Simulation summary

Q: What does WC give for hafnium oxide [P4_2/nmc]?
A: The volume is 10.9 Å³/atom.
When HfO2 (P21/c) is measured, the volume is 11.53 Å³/atom (diffraction).

Q: What does PBEsol give for Y2Sc5GaN8 [C222] (remark: doubtful: the gap is so narrow that the bands may be inverted)?
A: The electron effective mass is 0.19 m_e.

Q: What does r2SCAN give for RbCuTiN2 [P-4m2] (+3% [100] uniaxial strain)?
A: The hole mass (harmonic mean over directions) is 1.234 m_e, the energy relative to the unstrained cell is 6.677 meV/atom and the uniaxial stress, positive in tension is 4.392 GPa.

Q: What does PBEsol give for SnGeO4 [Cmmm]?
A: The bulk modulus is 217 GPa.